Calculated properties

## Ti3HfCN3 in P4/mmm
rVV10 results
DOS near EF (about ±0.4 eV): 0.399 states/eV per atom

## HfTaSe3Te in Pm, neutral Se vacancy (site 3 of 6), 24-atom cell
GGA-PBE results
DOS near EF (about ±0.4 eV): 0.418 states/eV per atom

## tetragonal Na2SnBi5 in I4/mmm
MACE-MPA-0 (machine-learned potential) results
mean atomic volume: 30.1 Å³ per atom

## B20 NiSi in P213, (001) facet, 4.5-Å-thick slab
GGA-PBEsol results
average nearest-neighbour interatomic distance: 2.272 Å
film thickness t from the outermost nuclear positions: 2.829 Å
minimum nearest-neighbour distance: 2.254 Å

## hexagonal ordered Hg0.5Cd0.5S in P63mc, (10-10) facet, 3.6-Å-thick slab
HSE06@PBE results
electron affinity χ: 3.96 eV

## fcc Ag, (001) facet, 8.3-Å-thick slab
LDA results
work function φ: 4.60 eV
measured: work function 4.64 eV (fcc, single crystal, (001) face)

## SnSiGe2 in P3m1, (11-20) surface, 4.1 Å film, hydrogen-capped
r²SCAN results
valence band maximum below the vacuum level: 5.60 eV

## tolbachite (CuCl2) in C2/m, two-dimensional (2D) nanosheet, 1 layer thick
r2SCAN+D3(BJ) results
cleaving energy: 0.21 J m⁻²

## LiBiSeTe in Pmn21, (100) surface, 4.5 Å film
HSE06@PBE results
calculated bandgap energy: 1.80 eV

## CdSe, (10-10)-oriented film, thickness t ≈ 8 Å
GGA-PBE results
valence band maximum below the vacuum level: 5.71 eV

## monoclinic CuAl7 in C2/m, Si on the Al site (SiAl) (site 3 of 4), -3.6% (001) biaxial strain ({111} of the parent cubic lattice), 3.57% Si-doped
GGA-PBEsol results
lattice parameter a: 9.348 Å
lattice parameter b: 5.420 Å
c-axis length: 4.920 Å
⟨d⟩ from the doped site to its 12 NNs: 2.743 Å
relative change in volume per atom: -0.387 %

## scheelite-type NaO4I
GGA-PBEsol results
mean atomic volume: 14.1 Å³ per atom
measured: volume 14.18 Å³/atom (diffraction)